Calculated properties

| crystal | symmetry | case | measured | functional | remark | result |
|---|---|---|---|---|---|---|
| Pt | R-3m | -1% isotropic strain within the (0001) plane | - | PET-MAD-S 1.6 (machine-learned potential) | - | energy relative to the unstrained cell 2.761 meV/atom; mean in-plane stress, positive in tension -3.058 GPa |
| C2 Ga1 Mo3 | P6_3/mmc | - | - | DFT-PBEsol | - | formation energy -0.1 eV per atom |
| Al1 Y1 Zn2 | Fm-3m | - | - | PET-OMAD-S (machine-learned potential) | without LO-TO splitting | highest zone-center phonon frequency 204 cm⁻¹ |
| Y4AuHg | P4/mmm | - | - | DFT (r2SCAN) | - | formation energy -0.5 eV per atom |
| Pt1 Se2 Te2 Ti1 | Cm | - | - | rev-vdW-DF2 | - | volume 24 Å³ per atom |
| Cs2TlGaCl6 | P4/mmm | - | - | PET-OMAD-S (machine-learned potential) | - | lowest optical phonon at the zone centre (negative if imaginary) -120.9 cm⁻¹ |
| hexagonal Gd2O3 | P-3m1 | +5.4% shear strain between [11-20] and [1-100] | unstrained Gd2O3 (cubic, Ia-3): band gap = 5.4 eV | PBEsol+SOC | - | calculated band gap 2.9 eV |
| Al2 Ir3 Nb1 | P4/mmm | - | - | SG4 | - | volume 14 Å³ per atom |
| Cu5 V1 | Cmmm | - | - | DFT (LDA) | - | net magnetic moment 0.3 μB per atom |
| Ca1 Hf9 Mg2 N3 | P-3m1 | - | - | SCAN | - | calculated band gap 0.0 eV |
| Hf2 N4 Sc3 | R-3m | - | - | PET-OMAD-S (machine-learned potential) | without LO-TO splitting | highest zone-center phonon frequency 579 cm⁻¹ |
| akimotoite (MgSiO3) | R-3 | - | MgSiO3 (enstatite): refractive index = 1.65 (approximate average index) | hybrid DFT (HSE06) | - | onset of strong absorption (10 per μm) 8.835 eV; reflectance at 589 nm 6.132 %; refractive index at 589 nm 1.658; extinction coefficient at 589 nm 0.000; refractive index at 193 nm 1.773; extinction coefficient at 193 nm 0.000 |
| Ca2 Cl1 N1 | R-3m | - | - | TPSS | - | volume 19 Å³ per atom |
| Au1 B1 Se2 | I-42d | - | - | DFT (r2SCAN) | - | formation energy 0.0 eV per atom |
| CeGa | Cmcm | - | - | DFT (r2SCAN) | doubtful: the cell isn't fully relaxed | density of states within about 0.2 eV of the Fermi level 2.345 states/eV per atom; mean Fermi velocity 0.757 10⁵ m/s; spin polarisation near the Fermi level 82.24 %; largest spin moment on one atom 0.925 μB |
| Cu4 Ni1 | I4/mmm | - | - | DFT (r2SCAN) | - | formation energy 0.0 eV per atom |
| Co1 Mo4 Ni3 Si4 | Pm | - | - | DFT (r2SCAN) | - | formation energy -0.5 eV per atom |
| C1 Ge1 Si4 Sn2 | P1 | Cm chemical order, 33% hetero-pairs | - | DFT (r2SCAN) | - | calculated band gap 0.0 eV |
| Ga2 O3 | Pnma | - | Ga2 O3 (α (corundum), R-3c): density = 6.4762 g/cm³ (297 K, X-ray density) | r2SCAN+D3(BJ) | - | lattice constant a 5.562 Å; lattice constant b 2.916 Å; lattice constant c 13.95 Å; density 5.502 g/cm³; mean distance to the nearest neighbour 1.868 Å; shortest distance from Ga to its first shell of neighbours 1.844 Å |
| Cr | Im-3m | - | volume = 11.99 Å³/atom (diffraction) | DFT-PBEsol | - | volume 11 Å³ per atom |
| Al3 U1 | Pm-3m | +2.25% strain along [001], no Poisson relaxation | - | SevenNet-0 (machine-learned potential) | not the ground state; without LO-TO splitting | highest zone-center phonon frequency 233 cm⁻¹ |
| C1 S14 | R-3m | - | volume = 25.30 Å³/atom (diffraction) | PBEsol+D3(BJ) | - | volume 22 Å³ per atom |
| Al3 Ge2 La2 Lu1 Ni1 | Amm2 | +3% strain along [010], no Poisson relaxation | - | MS-PBEl | - | calculated band gap 0.0 eV |
| Co3 Cr1 V4 | P4/mmm | under biaxial strain of +2% in the (001) plane, other dimensions fixed | - | DFT-PBEsol | - | density of states within about 0.2 eV of the Fermi level 0.990 states/eV per atom; spin polarisation near the Fermi level 55.76 %; largest spin moment on one atom 1.227 μB; mean in-plane stress, positive in tension 9.410 GPa |
| In1 O1 P1 Zn1 | Pmc2_1 | uniaxial strain ε = -2.25% along [100] | - | CHGNet 0.3.0 (machine-learned potential) | doubtful: it relaxed to a cell whose proportions differ from the given one's by over 8% | energy relative to the unstrained cell 1.070 meV/atom; uniaxial stress, positive in tension -0.798 GPa |
| C5 Ta1 Ti3 W1 | R3m | - | - | PBEsol+DMFT | - | largest lasting moment of a d shell in the paramagnet 0.059 μB; largest instantaneous moment of a d shell 1.505 μB; mass enhancement of the quasiparticles 1.035 |
| Ag2 Cl6 K1 P1 | R3 | under biaxial strain of +3% in the (0001) plane, other dimensions fixed | - | WC | doubtful | hole mass (harmonic mean over directions) 2.001 m_e |
| Ag3 Au1 Zn1 | Cm | Cm chemical order, 56% hetero-pairs | - | hybrid DFT (HSE06) | doubtful: it includes the strain energy of another functional's geometry | energy relative to the Cm order with 100% unlike pairs 12.66 meV/atom |
| La2Lu2SiGeO | Cmmm | - | - | SevenNet-l3i5 (machine-learned potential) | - | formation energy -1.5 eV per atom |
| Ge2 Ni1 | Fm-3m | - | - | DFT (LDA) | - | elastic constant C44 37.99 GPa; Poisson's ratio (Hill average) 0.376; longitudinal speed of sound in a polycrystal 4.879 km/s; transverse speed of sound in a polycrystal 2.178 km/s; elastic Debye temperature 298.2 K |
| Al4 Co1 Mn1 O8 | F-43m | - | - | PET-OMat-S (machine-learned potential) | not the ground state | shear modulus (Hill average) 70.68 GPa; Young's modulus (Hill average) 187.9 GPa; elastic constant C11 244.9 GPa; elastic constant C12 153.1 GPa; elastic constant C44 94.42 GPa; Poisson's ratio (Hill average) 0.330 |
| Al1 Ca1 S1 Sb1 | R3m | - | - | DFT-PBEsol | - | formation energy -1.0 eV per atom |